Simulation summary

Task: estimate the MGGAC result for Hf2Zr2NbS10 (P3m1).
Answer: electronic density of states near the Fermi level (within about 0.4 eV) 0.182 states/eV per atom

Task: estimate the hybrid DFT (HSE06) result for CaMg2CdSe4 (Fmmm) (on the lattice of CaMg2MnSe4).
Answer: calculated electronic band gap 2.1 eV

Q: What does vdW-DF2 give for PbSe (I4/mmm)?
A: The cell volume per atom is 36 Å³/atom.
Measurements on PbSe (Fm-3m) find a volume of 28.67 Å³/atom (298 K, diffraction).

Task: estimate the PBE0 result for Cs2RbTl3I6 (C2/m) (-2.4% biaxial strain in the (001) plane).
Answer: calculated minimum direct band gap 4.615 eV

Q: What does B1WC give for Cs2MnF5 (P4/mmm) (remark: not the ground state)?
A: The net magnetization is 0.5 Bohr magnetons per atom.

Task: estimate the TASK result for PbCd2SSe2 (Cm).
Answer: effective mass of electrons 0.48 mₑ

Task: estimate the rev-vdW-DF2 result for V2Sn3S2Se8 (P3m1).
Answer: net magnetization 0.2 Bohr magnetons per atom

Q: What does SevenNet-0 (machine-learned potential) give for NaNbO3 (P4mm) (+1.8% shear strain between [001] and [110])?
A: The E(ε) − E(0) is 0.536 meV/atom and the shearing stress is 0.736 GPa.